Simulation summary

crystal & symmetry & system & method & remark & result & lab value \\
\hline
monoclinic ZrSnS2Se2 & P2/m & 2D sheet, 1-layer slab & r2SCAN+rVV10+SOC & - & electron affinity (EA) 6.29 eV & - \\
TiO2(B) & C2/m & (110) surface, 10.6 Å film & r2SCAN & - & IP 7.61 eV & TiO2 (P42/mnm): ionisation energy = 8 eV ((110) face) \\
rhombohedral PbSnSTe & R3m & (11-20) surface, 6.6 Å thick layer & PBE & - & electron affinity (EA) 3.98 eV & - \\
w-boron nitride & - & (11-20) surface, 8.9 Å thick layer & MACE-MPA-0 (machine-learned potential) & - & surface energy 2.85 J m⁻² & - \\
hexagonal tungsten mononitride & P6_3mc & - & rev-vdW-DF2 & - & volume 11.7 Å³/atom & WN (P-6m2): volume = 10.23 Å³/atom (diffraction) \\
rhombohedral In4NP2As & R3m & - & PBEsol & - & bulk modulus B0 71 GPa & - \\
tetragonal ScNi2Si2 & I4/mmm & neutral Ni vacancy defect (VNi), calculated in a cell of 25 atoms & r2SCAN & doubtful: the average over energy may be far from the value at the Fermi level itself, and can even change the other way & near-Fermi-level density of states (DOS, window half-width ≈ 0.4 eV) 0.580 states/eV per atom & - \\
monoclinic Mg2ZnO3 & C2/m & Cd on the Mg site (CdMg) (site 1 of 2), on 1 of 12 sublattice sites & PBEsol & - & computed largest Eg near the Fermi energy 2.213 eV; computed E_LUMO − E_HOMO 2.213 eV & - \\
triclinic In3GaAs4 & P1 & neutral In vacancy defect (VIn) (site 3 of 3), pure-element reservoirs, 32-atom supercell & PBEsol & - & defect formation enthalpy ΔHf 3.16 eV & - \\
tetragonal HfVSi & P4/nmm & (100) surface, 7.2 Å thick layer & PBEsol & - & electron work function 4.19 eV & - \\
monoclinic AuSbV2O7 & C2 & - & PBEsol & - & computed largest Eg near the Fermi energy 1.881 eV; computed E_LUMO − E_HOMO 1.881 eV & - \\
tetragonal zirconia & P4_2/nmc & (100) surface, 5.4 Å thick layer & HSE06@PBE & - & IP 5.89 eV & - \\
rhombohedral InGaTe2 & R-3m & (11-20) surface, 6.4 Å thick layer & PBEsol & - & electron work function 4.41 eV & - \\
tetragonal hafnium oxide & P4_2/nmc & (100) surface, 9.0 Å thick layer & PW91 & - & IP 4.98 eV & - \\
Mg3Cd3S4Se2 & Cm & - & HSE06@PBE & - & computed largest Eg near the Fermi energy 1.409 eV; computed E_LUMO − E_HOMO 1.409 eV & - \\
hexagonal AgCuAl2 & P-6m2 & (11-20) surface, 8.5 Å thick layer & r2SCAN+SOC & doubtful: it includes the strain energy of another functional's geometry & surface energy 1.05 J m⁻² & - \\